Compound; Space group; Case; measured; Method; Remark; Result
Ag2Ga5Mg; Pbam, #55; neutral gallium-site vacancy (next to 4 Ag, 6 Ga and 2 Mg), relative to the pure elements, supercell of 32 atoms; -; MACE-MPA-0 (machine-learned potential); -; defect formation enthalpy ΔH_f 0.09 eV
Al2CoHf2Ir2Ni; P-4m2, #115; ruthenium atom occupying an iridium lattice site (site 1 of 2), 1/8 substitution; -; r2SCAN meta-GGA; doubtful; "density of states N(E) averaged over approximately E_F ± 0.4 eV 0.373 states/eV per atom; spin polarisation near the Fermi level 32.51 %; total spin magnetic moment of the cell 4.048 Bohr magnetons; maximum spin magnetic moment on a single atom 1.348 Bohr magnetons"
(101)-oriented In3O2Y6 surface; I4/mmm, #139; film 13.7 angstroms in thickness; -; MS1; doubtful: it includes the strain energy of another functional's geometry; γ_surf 0.99 J/m2
Sc2Sb; P4/nmm; (101) surface, 14.7 Å film; -; r2SCAN meta-GGA; -; γ_surf 1.54 J/m2
Ag2BaSn12Sr; I4/mmm, #139; -; -; r2SCAN meta-GGA; -; "density 6.418 g/cm³; average distance from each atom to its closest neighbor 3.091 Å; cell parameter a 6.860 Å; lattice parameter c 20.51 Å; mean nearest-neighbour (NN) distance of barium for a coordination number of 16 3.978 Å; mean nearest-neighbour (NN) distance of strontium for a coordination number of 16 3.973 Å"
GeSi3W2; P2_1/m, #11; -; -; HSE03+SOC; -; density of states N(E) averaged over approximately E_F ± 0.4 eV 0.100 states/eV per atom
Al3In2PSb4; Imm2, #44; neutral phosphorus on the antimony site (site 1 of 4), relative to the pure elements, supercell of 50 atoms; -; DFT-LDA; doubtful: it includes the strain energy of another functional's geometry; defect formation enthalpy ΔH_f -0.12 eV
(100)-oriented GaIr2Ti surface; I4/mmm, #139; film 6.1 angstroms in thickness; -; DFT (PBEsol); -; γ_surf 2.71 J/m2
VPd5As; P4/mmm; neutral Pd vacancy (12-fold site), 28-atom cell; -; DFT (PBEsol); -; "density of states N(E) averaged over approximately E_F ± 0.4 eV 0.801 states/eV per atom; spin polarisation near the Fermi level 57.91 %; maximum spin magnetic moment on a single atom 1.567 Bohr magnetons"
(001)-oriented Cr2V3 surface; I4/mmm, #139; film 21.8 angstroms in thickness; -; r2SCAN meta-GGA; -; vacuum work function 3.97 eV
Al5In3P6Sb2; Cm, #8; neutral phosphorus-site vacancy (site 1 of 6), relative to the pure elements, supercell of 48 atoms; -; r2SCAN meta-GGA; -; defect formation enthalpy ΔH_f 4.46 eV
Br2Cu; C2/m, #12; nanosheet, 1 monolayer; -; rev-vdW-DF2; -; ΔE_f -0.44 eV/atom
In2AlAs3; Cmc21; (110) surface, 4.1 Å film; -; r2SCAN meta-GGA; -; γ_surf 0.50 J/m2
Fe2IrAl3; P4/mmm; (110) surface, 6.2 Å film; -; DFT (PBEsol); -; magnetic moment 0.55 μB/atom
Sc6As2PSb2Bi; C2/m; -; -; SCAN; -; theoretical energy band gap 0.00 eV
CoPtNi2Al2; P4mm; (110) surface, 8.0 Å film; -; r2SCAN meta-GGA; doubtful; vacuum work function 4.87 eV
Ga3PtRu2; P4/mmm, #123; -; -; r2SCAN meta-GGA; -; average volume per atom 13.9 Å³ per atom
Pt2NiGe4; R-3m; (11-20) surface, 5.9 Å film; -; HSE06 hybrid DFT; -; density of states N(E) averaged over approximately E_F ± 0.2 eV 0.362 states/eV per atom
AsSc5Se5; C2/m, #12; -; -; DFT-LDA; doubtful: it includes the strain energy of another functional's geometry; ΔE_f -1.79 eV/atom
LiRh4GaO8; F-43m; neutral Rh-on-Ga antisite, 56-atom cell; -; DFT (PBEsol); -; "theoretical max. energy gap near E_F 0.338 eV; theoretical ε(lowest unoccupied) − ε(highest occupied) 0.000 eV"
fischesserite (Ag3AuSe2); -; -; formation enthalpy = -77.17 kJ/mol (powder, 298.15 K, EMF of solid-state galvanic cells); HSE06 hybrid DFT; doubtful: it includes the strain energy of another functional's geometry; ΔE_f -0.18 eV/atom
Zr3Sn; Pm-3m; -; -; HSE12; -; density of states N(E) averaged over approximately E_F ± 0.4 eV 0.700 states/eV per atom
Au12Cu3Zn; P4/mmm, #123; -; -; r2SCAN+SOC; -; density of states N(E) averaged over approximately E_F ± 0.4 eV 0.288 states/eV per atom
Nb2Cr3Co; R-3m; Cu substituting for Co, 1 in 4; -; SevenNet-0 (machine-learned potential); -; energy of substitution 1.00 eV
MoRu2Si3Zr3; Cm, #8; neutral zirconium-site vacancy (site 1 of 2), simulation box of 27 atoms; -; r2SCAN meta-GGA; -; density of states N(E) averaged over approximately E_F ± 0.4 eV 0.519 states/eV per atom
Hg5S2Se2Te; I-4m2; (100) surface, 8.7 Å film; -; vdW-DF3-opt2; -; theoretical energy band gap 0.37 eV
AuK2P; Cmcm, #63; selenium atom occupying a phosphorus lattice site, 1/8 substitution; -; DFT (PBEsol); -; "theoretical max. energy gap near E_F 0.713 eV; theoretical ε(lowest unoccupied) − ε(highest occupied) 0.000 eV"
AsTe2; P-3m1; (11-20) surface, 14.5 Å film; -; DFT (PBEsol); -; γ_surf 0.35 J/m2
Co6NiRh4Ru; P-1, #2; -; -; r2SCAN meta-GGA; -; theoretical energy band gap 0.00 eV
Al9NbTiW; Cm, #8; -; -; DFT (PBEsol); -; density of states N(E) averaged over approximately E_F ± 0.4 eV 0.275 states/eV per atom
FeO4S; Pnma, #62; gallium atom occupying an iron lattice site, 1/8 substitution; -; HSE06 hybrid DFT; -; "theoretical ε(lowest unoccupied) − ε(highest occupied) 0.053 eV; total spin magnetic moment of the cell 27 Bohr magnetons; maximum spin magnetic moment on a single atom 3.597 Bohr magnetons"
(110)-oriented Al4LaY5 surface; P4/mmm, #123; film 10.0 angstroms in thickness; -; r2SCAN meta-GGA; -; vacuum work function 3.26 eV